hexagonal Mo3NbS8 [P-6m2] by PBE+D3(BJ) -> V/N 18 Å^3/atom
trigonal In3GaSe4 [P3m1], +1% isotropic strain within the (11-20) plane by MACE-MPA-0+D3(BJ) (machine-learned potential) -> V/N 29 Å^3/atom
rhombohedral Fe5Ni [R-3m] by DFT (PBE) -> V/N 14 Å^3/atom
monoclinic SnSiO4 [P21], external pressure of 5 GPa by DFT (PBEsol) -> V/N 12 Å^3/atom
rhombohedral ZrC (zirconium carbide) [R3m] by optB88-vdW -> V/N 14 Å^3/atom; vs measured: ZrC (Fm-3m): volume 12.98 Å³/atom (298 K, diffraction)
Ge2Si3 [R-3m] by DFT (PBEsol) -> V/N 21 Å^3/atom
monoclinic TaWMo2Se8 [Cm], +0.75% axial strain in the [010] direction by PBE+D3(BJ) -> V/N 20 Å^3/atom
rhombohedral NbSSe [R3m] by PBE+D3(BJ) -> V/N 20 Å^3/atom
monoclinic ZrGeSi2O8 [C2/m], external pressure of 4 GPa by DFT (r2SCAN) -> V/N 9 Å^3/atom
rhombohedral Cd6P3As [R-3m] by PET-OMAD-S (machine-learned potential) -> V/N 24 Å^3/atom
tetragonal NbMoRu6 [P4/mmm] by DFT (r2SCAN) -> V/N 14 Å^3/atom
tetragonal BaTiO3 [P4mm], -0.5% biaxial strain in the (001) plane by DFT (PBEsol) -> V/N 13 Å^3/atom; vs measured: unstrained BaTiO3 (P4mm): volume 12.85 Å³/atom (diffraction)